First-principles data

[mTASK] La2Se2HF (P-6m2): calculated largest energy gap near the Fermi level = 3.382 eV, calculated ε(lowest unoccupied) − ε(highest occupied) = 3.382 eV
[r2SCAN+rVV10] Na2Li2IrO4 (sodium lithium iridium oxide) (C2/m, no. 12): magnetic moment per atom = 0.1 μB per atom
[r2SCAN+rVV10] TiRhAs (titanium rhodium arsenide) (Pnma, no. 62) (remark: doubtful: the average over energy may be far from the value at the Fermi level itself, and can even change the other way): mean density of states in a window of roughly ±0.4 eV centred on EF = 0.405 states/eV per atom
[r²SCAN] GaAl3N3P (Amm2), neutral N-on-P antisite, 64-atom cell: mean radial shift ⟨Δr⟩ of the defect's first neighbours (negative if inward) = -0.279 Å, maximum atomic displacement in the host lattice = 0.289 Å
[r²SCAN] ScCuSe2 (scandium copper selenide) (P3m1, no. 156), I(Se) defect (3-fold site), 1 of 18 replaced: calculated largest energy gap near the Fermi level = 1.073 eV, calculated ε(lowest unoccupied) − ε(highest occupied) = 0.000 eV
[r2SCAN+D3(BJ)] ordered Sb2S1.5Se1.5 (P21/m, no. 11), V(Sb)^0 defect (next to 3 S and 3 Se), 40-atom supercell: mean radial shift ⟨Δr⟩ of the defect's first neighbours (negative if inward) = 0.059 Å, maximum atomic displacement in the host lattice = 0.563 Å
[HSE12] MgSnF6 (magnesium hexafluorostannate) (R-3, no. 148), (11-20) face, slab thickness = 8.0 Å: calculated band gap Eg = 7.8 eV
[GGA-PBEsol] BaCa2Br6 (barium calcium bromide) (P-31m, no. 162): C33 = 22.84 GPa, C44 = 10.58 GPa, νH = 0.350, longitudinal wave velocity of the polycrystalline aggregate = 2.919 km s⁻¹, polycrystalline shear wave velocity = 1.401 km s⁻¹, ΘD (elastic) = 142.6 K
[HSE] Ti3Ir2NiGa2Si (Amm2): E_mix (ref. Ti3Ir2NiGa3 and Ti3Ir2NiSi3, both P-62m) = -18.93 meV atom⁻¹
[GGA-PBEsol] CaInN (calcium indium nitride) (P4/nmm, no. 129): mean density of states in a window of roughly ±0.4 eV centred on EF = 0.111 states/eV per atom
[MS-B86bl] Fe2Al3Si (iron aluminum silicide) (Fd-3m, no. 227): mean density of states in a window of roughly ±0.4 eV centred on EF = 0.533 states/eV per atom
[r²SCAN] scheelite-type yttrium orthovanadate, Pd(V) defect, 1 of 8 replaced (remark: doubtful): calculated largest energy gap near the Fermi level = 0.666 eV; vs expt.: undoped YVO4 (I41/amd): band gap 3.5 eV
[r²SCAN] intermetallic Sr3MgIn2, thin film exposing the (110) face, ~9 Å thick, outermost In replaced by Cd: E_vac − EF = 2.9 eV
[HSE] Rh3Cu (P-6m2), (11-20) surface, 8.0 Å film (remark: doubtful: it includes the strain energy of another functional's geometry): surface energy per unit area = 2.1 J m-2
[DFT-LDA] A15 Ti3Sb, Ga(Sb) defect, 25% Ga doping: mean density of states in a window of roughly ±0.4 eV centred on EF = 1.515 states/eV per atom
[LDA+SOC] LaPdMnGe2 (lanthanum palladium manganese germanide) (I-4m2, no. 119), (100) face, slab thickness = 4.2 Å (remark: doubtful: it includes the strain energy of another functional's geometry): surface energy per unit area = 1.5 J m-2
[r²SCAN] M'-yttrium tantalate (P2/c, no. 13), Rh(Y) defect, 1 of 4 replaced: calculated largest energy gap near the Fermi level = 2.025 eV, calculated ε(lowest unoccupied) − ε(highest occupied) = 2.025 eV; vs expt.: YTaO4 (P2/c): optical gap 5.1 eV (at an unstated temperature, from absorption and luminescence, on a powder)
[r²SCAN] MnHgTe2 (R-3m): mean density of states in a window of roughly ±0.4 eV centred on EF = 0.404 states/eV per atom, spin polarization near EF = 39.11 %, maximum site-projected spin moment = 3.942 μB
[r²SCAN] intermetallic SrCaPb (Pnma, no. 62), In(Pb) defect, 1 of 8 replaced: total magnetization of the cell = 0.935 μB, maximum site-projected spin moment = 0.232 μB
[HSE] CsNaTe (cesium sodium telluride) (P4/nmm, no. 129), (100) face, slab thickness = 10.5 Å: surface energy per unit area = 0.3 J m-2
[r²SCAN] intermetallic TaTiMoPt (I4/mmm, no. 139): mean density of states in a window of roughly ±0.4 eV centred on EF = 0.666 states/eV per atom, E_mix (ref. Ti2MoPt and Ta2MoPt, both P4/mmm) = -23.64 meV atom⁻¹
[HSE03] ThFe2Ge2 (thorium iron germanide) (I4/mmm, no. 139), (101) face, slab thickness = 7.5 Å: calculated band gap Eg = 0.0 eV
[GGA-PBEsol] Cu2Pd5 (C2/m): mean density of states in a window of roughly ±0.4 eV centred on EF = 1.207 states/eV per atom
[r²SCAN] Ba3Se2Po(11-20) surface (P-3m1, no. 164), slab thickness = 9.5 Å: ionisation energy = 4.0 eV